Computed values

Task: estimate the DFT-PBEsol result for Ga2AgCuBr8 (C2, monoclinic) (under 6 GPa).
Answer: mean atomic volume 24 A^3/atom

Measurements on ZnSnAs2 (I-42d) find a volume of 25.04 Å³/atom (diffraction).
Task: estimate the DFT-HSE06 result for chalcopyrite ZnSnAs2 (I-42d).
Answer: mean atomic volume 26 A^3/atom

Q: What does SevenNet-0 (machine-learned potential) give for Pd4Ba4Te3Se (Imm2, orthorhombic)?
A: The mean atomic volume is 29 A^3/atom.

Q: What does optB86b-vdW give for VCrB2 (Amm2)?
A: The mean atomic volume is 9 A^3/atom.

Experiment gives unstrained FeNi (P4/mmm) a volume of 11.49 Å³/atom (diffraction).
Task: estimate the TPSS result for L10 FeNi (P4/mmm, tetragonal) (-1.5% [100] uniaxial strain).
Answer: mean atomic volume 11 A^3/atom

Q: What does vdW-DF3-opt1 give for Ge7S2SeTe4 (R3m, rhombohedral)?
A: The mean atomic volume is 24 A^3/atom.

Q: What does MACE-MPA-0 (machine-learned potential) give for Ba2LuSbO6 (Fm-3m)?
A: The mean atomic volume is 15 A^3/atom.

Q: What does DFT-HSE06 give for WHfCrN3 (P3m1, trigonal)?
A: The mean atomic volume is 10 A^3/atom.

Q: What does WC give for AlY3O (Pm-3m, cubic)?
A: The mean atomic volume is 21 A^3/atom.

Q: What does DFT-r2SCAN give for Ru4GeSi3 (R3, rhombohedral) (under 4 GPa)?
A: The mean atomic volume is 13 A^3/atom.

Task: estimate the optPBE-vdW result for BaS2O6 (R3, rhombohedral).
Answer: mean atomic volume 19 A^3/atom

Q: What does DFT-r2SCAN give for Al3SbAs2 (I-4m2, tetragonal)?
A: The mean atomic volume is 25 A^3/atom.

Measurements on HfO2 (P21/c) find a volume of 11.53 Å³/atom (diffraction).
Q: What does DFT-r2SCAN give for HfO2 (hafnium oxide) (P42/nmc, tetragonal)?
A: The mean atomic volume is 11 A^3/atom.

Task: estimate the DFT-PBEsol result for VCu2 (Cmcm).
Answer: mean atomic volume 12 A^3/atom

Q: What does PET-MAD-S 1.6 (machine-learned potential) give for Sn2Ge3S2Se3 (R3m) (at 2 GPa)?
A: The mean atomic volume is 23 A^3/atom.

Task: estimate the rVV10 result for Mo2Ti2S5Se3 (P3m1, trigonal).
Answer: mean atomic volume 20 A^3/atom

Q: What does DFT-HSE06 give for ScZn2LiSe4 (I-42m, tetragonal)?
A: The mean atomic volume is 25 A^3/atom.

Q: What does PET-OMat-S (machine-learned potential) give for TaNbC2 (I41/amd)?
A: The mean atomic volume is 11 A^3/atom.

Task: estimate the DFT-PBEsol result for PtIrW2 (Cmmm, orthorhombic).
Answer: mean atomic volume 15 A^3/atom

Q: What does WC give for pyrite-type magnesium peroxide (-3% [001] uniaxial strain)?
A: The mean atomic volume is 9 A^3/atom.

Task: estimate the HISS result for Rh2TaB4 (Immm, orthorhombic) (-1.5% [001] uniaxial strain).
Answer: mean atomic volume 9 A^3/atom

Q: What does r2SCAN+rVV10 give for Pd2Te (P63/mmc, hexagonal)?
A: The mean atomic volume is 19 A^3/atom.

Task: estimate the DFT (LDA) result for SiCl3 (R-3) (at 2 GPa).
Answer: mean atomic volume 22 A^3/atom

In experiments on unstrained YVO4 (I41/amd), the volume is 13.28 Å³/atom (diffraction).
Q: What does MACE-MPA-0+D3(BJ) (machine-learned potential) give for scheelite-type YVO4 (I41/a) (-1% biaxial strain in the (100) plane)?
A: The mean atomic volume is 12 A^3/atom.